Calculated properties

CoBaTe2O8 (space group C2/m); HISS; calculated energy gap: 3.8 eV
AlGa3La (space group I4mm), (100) facet, 9.0-Å-thick slab; LDA; calculated energy gap: 0.0 eV
In2SrN2 (space group P6_3/mmc), (11-20) facet, 7.0-Å-thick slab; HSE; calculated energy gap: 1.0 eV
Sn2AuCo3, film, in (10-10) orientation,, ca. 11 Å thick, in the ordered crystal's own setting; PBEsol+DMFT; calculated energy gap: 0.0 eV
Cu2Co3 (space group R-3m), (10-11) facet, 6.4-Å-thick slab; r²SCAN; calculated energy gap: 0.0 eV
AlPt5 (space group P-62m), (10-10) facet, 12.4-Å-thick slab; HSE; calculated energy gap: 0.0 eV
Cr2LaSiGeC (space group P4mm); HSE; calculated energy gap: 0.0 eV
AgNb5 (space group P2/m); r²SCAN; calculated energy gap: 0.0 eV
Nb (niobium) (space group Cccm); HSE; calculated energy gap: 0.0 eV [observed: Nb (phase not stated): band gap = 0 eV (a metal, no gap)]
Rh2FeGe, film, in (100) orientation,, slab thickness of about 8 Å, indexed in the ordered cell, Fe atoms nearest the surface replaced with Co; HSE12; calculated energy gap: 0.0 eV
PtZr2Si2 (space group Immm); HSE12; calculated energy gap: 0.0 eV
ScIn2LaO6 (space group P1); GGA-PBEsol; calculated energy gap: 2.3 eV
HgCd2SSe2 (space group Cmc2_1), (110) facet, 12.8-Å-thick slab; r²SCAN; calculated energy gap: 1.4 eV
Au5Pd6Fe (space group Cmmm), (010) facet, 6.0-Å-thick slab; HSE; calculated energy gap: 0.0 eV
In2Ta3Se6 (space group R32), (10-11) facet, 15.1-Å-thick slab; HSE; calculated energy gap: 0.0 eV
CuLi5O4 (space group C2/m), (100) facet, 4.5-Å-thick slab; HSEsol; calculated energy gap: 2.7 eV
RhMoTi3 (space group Cmcm), (001) facet, 4.4-Å-thick slab; GGA-PBEsol; calculated energy gap: 0.0 eV
Pd4Mo4WV7 (space group I4mm); r²SCAN+SOC; calculated energy gap: 0.0 eV
Co2C (dicobalt carbide) (space group Pnnm); r²SCAN+rVV10; calculated energy gap: 0.0 eV
Po (space group R-3m); N12-SX; calculated energy gap: 0.0 eV [observed: band gap = 0 eV (β, simple rhombohedral, metallic, no gap)]
MnFe4 (space group Fmmm), (010) surface, 5.9 Å film; r²SCAN (remark: doubtful); calculated energy gap: 0.0 eV
SnHfSr2Ba2S8 (space group Pm); HSE; calculated energy gap: 3.5 eV
LiBa4B3N6 (space group Im-3m); HSE12s; calculated energy gap: 3.3 eV
Mo6Nb5Ta (space group Immm); vdW-DF3-opt1; calculated energy gap: 0.0 eV
PbGe4S2Te3 (space group Cm); HSE; calculated energy gap: 0.8 eV
Nb2CuSb3 (space group P-4m2); r²SCAN; calculated energy gap: 0.0 eV
GaInHf6N (space group F-43m); GGA-PBEsol; calculated energy gap: 0.0 eV
Mo2Y2Ge2C, film, in (100) orientation,, slab thickness of about 9 Å, indexed in the ordered cell, Mo atoms nearest the surface replaced with Cr; LDA; calculated energy gap: 0.0 eV
Bi2Cu2O2SSe (space group P4mm); SOGGA; calculated energy gap: 0.4 eV [observed: BiCuOS0.5Se0.5 (alloy, P4/nmm): band gap = 0.89 eV (infrared diffuse reflectance)]
Y2InN (space group Cmcm); HSE; calculated energy gap: 0.0 eV
Al3CuPt4 (space group Fmmm), (100) facet, 5.9-Å-thick slab; r²SCAN; calculated energy gap: 0.0 eV
V2NiF12 (space group P-1); r²SCAN; calculated energy gap: 1.5 eV